{"formula": "Pt2Si3 (platinum silicide)", "sg": "P6_3/mmc", "case": "(0001)-oriented surface, 18.2 Å film", "xc": "GGA-PBE", "calculated band gap [eV]": 0.00}
{"formula": "LaTe3 (lanthanum telluride)", "sg": "Cmcm", "expt.": "band gap 0 eV (a metal, no gap)", "xc": "PBE+D4", "calculated band gap [eV]": 0.00}
{"formula": "ordered Sn0.5Si0.5O2", "sg": "P2_12_12", "case": "(010)-oriented surface, 4.9 Å film", "xc": "GGA-PBEsol", "calculated band gap [eV]": 2.96}
{"formula": "ordered Hf0.5Zr0.5MoC2", "sg": "C2/m", "case": "(010)-oriented surface, 7.9 Å film", "xc": "GGA-PBE", "calculated band gap [eV]": 0.00}
{"formula": "1T-HfS2", "sg": "P-3m1", "case": "sheet, 3 layers", "expt.": "bulk HfS2 (P-3m1): band gap 2.02 eV (300 K, transmittance and thermoreflectance)", "xc": "HSE06@PBE", "calculated band gap [eV]": 2.03}
{"formula": "VGe2Sb", "sg": "R3m", "case": "(11-20)-oriented surface, 3.6 Å film", "xc": "LDA+SOC", "calculated band gap [eV]": 0.25}
{"formula": "Au2S3 (gold sulfide)", "sg": "Fdd2", "xc": "r2SCAN meta-GGA", "calculated band gap [eV]": 0.25}
{"formula": "GaAl2As3 (gallium aluminum arsenide)", "sg": "P3m1", "case": "(11-20)-oriented surface, 4.0 Å film", "xc": "HSE06@PBE", "calculated band gap [eV]": 2.47}
{"formula": "SnO2 (tin oxide)", "sg": "P3_221", "case": "(0001)-oriented surface, 8.3 Å film", "expt.": "bulk SnO2 (tetragonal, P42/mnm): band gap 3.54 eV (300 K)", "xc": "GGA-PBEsol", "calculated band gap [eV]": 1.74}
{"formula": "Al2Ga2GeO8", "sg": "C2/m", "case": "(001)-oriented surface, 22.9 Å film", "xc": "GGA-PBE", "calculated band gap [eV]": 1.46}
{"formula": "rock-salt BaTe", "sg": "Fm-3m", "case": "(110) surface, 4.9 Å film", "xc": "HSE06 hybrid DFT", "calculated band gap [eV]": 3.11}
{"formula": "ordered In0.5AlGa0.5O3", "sg": "Cm", "xc": "GGA-PBEsol", "calculated band gap [eV]": 2.78}
{"formula": "iridarsenite (IrAs2)", "sg": "P2_1/c", "case": "(010)-oriented surface, 6.1 Å film", "expt.": "bulk IrAs2 (P21/c): optical gap 1.0 eV (298 K, approximate)", "xc": "HSE06@PBE", "calculated band gap [eV]": 0.84}
{"formula": "Zn2AsBr", "sg": "R3m", "case": "(11-20)-oriented surface, 10.1 Å film", "xc": "HSE06 hybrid DFT", "calculated band gap [eV]": 1.68}
{"formula": "face-centered cubic Cs", "case": "(110)-oriented surface, 13.4 Å film", "expt.": "bulk Cs (phase not stated): band gap 0 eV (metallic, no gap)", "xc": "GGA-PBEsol", "calculated band gap [eV]": 0.00}
{"formula": "InGa3As4", "sg": "Amm2", "expt.": "In0.25Ga0.75As (alloy, F-43m): band gap 1.18 eV (film, strained on GaAs, optical measurement)", "xc": "r2SCAN meta-GGA", "calculated band gap [eV]": 0.38}
{"formula": "Pt2TiTe2Se4", "case": "two-dimensional (2D) nanosheet", "xc": "HSE06 hybrid DFT", "calculated band gap [eV]": 0.83}
{"formula": "intermetallic ScCd3", "sg": "P6_3/mmc", "xc": "WC", "calculated band gap [eV]": 0.00}
{"formula": "AuCu3-type In3Sc", "case": "(111)-oriented surface, 7.7 Å film", "xc": "GGA-PBE", "calculated band gap [eV]": 0.00}
{"formula": "intermetallic HgIn2", "sg": "I4/mmm", "case": "(100)-oriented surface, 3.4 Å film", "xc": "GGA-PBEsol", "calculated band gap [eV]": 0.00}
{"formula": "intermetallic NiCu6", "case": "(001)-oriented slab, about 8 Å thick ({311} on the underlying cubic axes), with Ru for the outermost Cu", "xc": "GGA-PBEsol", "calculated band gap [eV]": 0.00}
{"formula": "ordered LiTa0.5Nb0.5O3", "sg": "R3", "xc": "GW (G0W0 from PBE)", "calculated band gap [eV]": 5.04}
{"formula": "LiZnP (lithium zinc phosphide)", "case": "(110)-oriented slab, about 8 Å thick", "xc": "HSE06@PBE", "calculated band gap [eV]": 2.04}
{"formula": "3R-MoSSe", "sg": "R3m", "case": "sheet, 2 layers", "expt.": "MoSSe (P3m1): optical gap 1.78 eV (film, 1 layer, 0 K, photoluminescence of the neutral exciton)", "xc": "PBE+D3(BJ)", "calculated band gap [eV]": 0.87}
{"formula": "Al2CS", "sg": "P3m1", "case": "(11-20)-oriented surface, 5.2 Å film", "xc": "GGA-PBE", "calculated band gap [eV]": 0.83}
{"formula": "Y2TiNiO6 (yttrium titanium nickel oxide)", "sg": "P2_1/c", "xc": "HSE06 hybrid DFT", "calculated band gap [eV]": 4.22}
{"formula": "ordered AlAs0.5Sb0.5", "sg": "R3m", "case": "(11-20)-oriented surface, 14.6 Å film", "xc": "GGA-PBEsol", "calculated band gap [eV]": 0.41}
{"formula": "ordered Sn0.5Ge0.5Al0.5In0.5O3", "sg": "R3", "xc": "GGA-PBEsol", "calculated band gap [eV]": 1.37}
{"formula": "YIn2N3 (yttrium indium nitride)", "sg": "Immm", "xc": "r2SCAN meta-GGA", "calculated band gap [eV]": 0.75}
{"formula": "intermetallic RhCu2", "sg": "I4/mmm", "case": "(001)-oriented surface, 16.4 Å film", "xc": "GGA-PBEsol", "calculated band gap [eV]": 0.00}
{"formula": "Ba2S3 (barium sulfide)", "sg": "I4_1md", "case": "(110)-oriented surface, 6.2 Å film", "xc": "optB88-vdW", "calculated band gap [eV]": 1.57}
{"formula": "diamond cubic Si", "case": "(001)-oriented surface, 13.7 Å film, hydrogen-capped", "expt.": "bulk Si (crystalline, Fd-3m): band gap 1.1 eV", "xc": "optB86b-vdW", "calculated band gap [eV]": 1.06}